First-principles data

crystal; space group; case; experiment; functional; remark; ΔH_f [eV per atom]
Ti3CN2; P21/m, No. 11; -; -; DFT-LDA; doubtful: it includes the strain energy of another functional's geometry; -1.8
TiCo; Pm-3m, No. 221; -; formation enthalpy -82.6 kJ/mol (298 K, direct synthesis calorimetry); GGA-PBEsol; -; -0.4
Al4P3As; Cm, No. 8; -; -; GGA-PBE; doubtful: it includes the strain energy of another functional's geometry; -0.6
Mg4Se3Te; Cm; -; -; GGA-PBEsol; -; -1.1
SrCaC2H4O6Cl2; Cm, No. 8; -; -; GGA-PBEsol; -; -1.8
In2GeCl3I3; R3m, No. 160; -; -; GGA-PBE; -; -0.6
corundum-type titanium(III) oxide; R-3c, No. 167; -; formation enthalpy -1521 kJ/mol (trigonal, 298 K); GGA-PBE; -; -2.9
TiWAl4; Amm2, No. 38; -; -; GGA-PBEsol; -; -0.2
Fe2Co3Ni3; P-4m2, No. 115; -; -; DFT-LDA; doubtful: it includes the strain energy of another functional's geometry; 0.0
K3NaS2O8; P-3m1, No. 164; -; -; revPBE+D3; doubtful: it includes the strain energy of another functional's geometry; -1.9
AgSbS3; C2/m; -; -; GGA-PBEsol; -; 0.0
WMoN2; P3m1; -; -; WC; doubtful: it includes the strain energy of another functional's geometry; -0.5
Ga3AlO6; R3, No. 146; -; -; GGA-PBEsol; -; -2.2
LuTlAsCl; R3m, No. 160; two-dimensional structure, 1 layer; -; DFT-LDA; doubtful: it includes the strain energy of another functional's geometry; -1.2
B2S2Te; P-3m1, No. 164; -; -; DFT-LDA; doubtful: it includes the strain energy of another functional's geometry; 0.0
TaTiS2Se2; C2/m; -; -; DFT-LDA; doubtful: it includes the strain energy of another functional's geometry; -1.2